First-principles data

Task: estimate the DFT-PBE result for ordered Pt2Ge0.5Si0.5 (space group No. 12) (at 6 GPa).
Answer: density of states within about 0.2 eV of the Fermi level 0.244 states/eV per atom

Q: What does DFT-PBE give for Rh2NiCu (space group Cm) (-1.5% uniaxial strain along [100])?
A: The density of states within about 0.2 eV of the Fermi level is 1.416 states/eV per atom and the mean Fermi velocity is 2.040 10⁵ m/s.

Task: estimate the DFT-PBEsol result for manganese mononitride (MnN) (space group No. 186) (-1% biaxial strain in the (0001) plane).
Answer: density of states within about 0.2 eV of the Fermi level 0.820 states/eV per atom, mean Fermi velocity 2.625 10⁵ m/s, spin polarisation near the Fermi level -40.10 %, largest spin moment on one atom 1.260 μB, energy relative to the unstrained cell 1.580 meV/atom and mean in-plane stress, positive in tension -2.579 GPa
In experiments on unstrained MnN (θ, tetragonally distorted rocksalt, I4/mmm), the ordered moment is 3.3 μB (for Mn, 298 K, neutron powder diffraction).

Q: What does GFN1-xTB (tight binding) give for CSi7 (space group No. 8) (+0.75% biaxial strain in the (001) plane)?
A: The density of states within about 0.2 eV of the Fermi level is 0.039 states/eV per atom, the energy relative to the unstrained cell is 1.177 meV/atom and the mean in-plane stress, positive in tension is 1.300 GPa.

Q: What does DFT-r2SCAN give for PtPdSi2 (space group P21/m)?
A: The density of states within about 0.2 eV of the Fermi level is 0.228 states/eV per atom.

Q: What does DFT-PBE give for NiRhFe2 (space group No. 123) (-1.5% uniaxial strain along [001])?
A: The density of states within about 0.2 eV of the Fermi level is 0.995 states/eV per atom, the spin polarisation near the Fermi level is -72.78 %, the largest spin moment on one atom is 3.156 μB, the energy relative to the unstrained cell is 1.836 meV/atom and the uniaxial stress, positive in tension is -3.115 GPa.

Q: What does DFT-PBEsol give for TaWHfC3 (space group No. 156)?
A: The density of states within about 0.2 eV of the Fermi level is 0.340 states/eV per atom.

Q: What does DFT (LDA) give for CoAl3 (space group No. 44)?
A: The density of states within about 0.2 eV of the Fermi level is 0.347 states/eV per atom and the mean Fermi velocity is 4.562 10⁵ m/s.

Q: What does rev-vdW-DF2 give for NbTiN2 (space group No. 123) (+0.5% uniaxial strain along [110])?
A: The density of states within about 0.2 eV of the Fermi level is 0.463 states/eV per atom, the mean Fermi velocity is 7.865 10⁵ m/s, the energy relative to the unstrained cell is 0.476 meV/atom and the uniaxial stress, positive in tension is 3.064 GPa.

Task: estimate the DFT-PBEsol result for orthorhombic nickel monosilicide (space group No. 62).
Answer: density of states within about 0.2 eV of the Fermi level 0.259 states/eV per atom

Q: What does DFT-r2SCAN give for CoTiSi (space group No. 189) (-3% uniaxial strain along [1-100])?
A: The density of states within about 0.2 eV of the Fermi level is 0.630 states/eV per atom.

Q: What does r2SCAN+rVV10 give for InBNSb (space group No. 8)?
A: The density of states within about 0.2 eV of the Fermi level is 0.320 states/eV per atom and the mean Fermi velocity is 7.046 10⁵ m/s.

Q: What does DFT (LDA) give for shandite-type In2Ni3S2?
A: The density of states within about 0.2 eV of the Fermi level is 0.448 states/eV per atom.

Q: What does DFT-PBE give for InMn6Sb (space group No. 187) (spins alternating (0001) planes)?
A: The density of states within about 0.2 eV of the Fermi level is 0.724 states/eV per atom, the spin polarisation near the Fermi level is -23.65 %, the largest spin moment on one atom is 2.091 μB and the energy relative to the ferromagnetic start is -49.79 meV per Mn atom.

Q: What does SCAN give for MoNbSnSe6 (space group No. 156) (at 2 GPa)?
A: The density of states within about 0.2 eV of the Fermi level is 0.379 states/eV per atom.

Task: estimate the rev-vdW-DF2 result for iron selenide (FeSe) (space group No. 129) (remark: doubtful).
Answer: density of states within about 0.2 eV of the Fermi level 0.752 states/eV per atom, mean Fermi velocity 2.446 10⁵ m/s, Drude plasma energy (mean over directions) 2.808 eV, Drude plasma energy (in the basal plane) 3.398 eV, Drude plasma energy (along c) 0.754 eV and resistivity times mean free path, ρλ (mean over directions) 17.63 10⁻¹⁶ Ω m²
Measurements on FeSe (P4/nmm) find a plasma energy of 1.36 eV (film, in the basal plane, 300 K, infrared conductivity).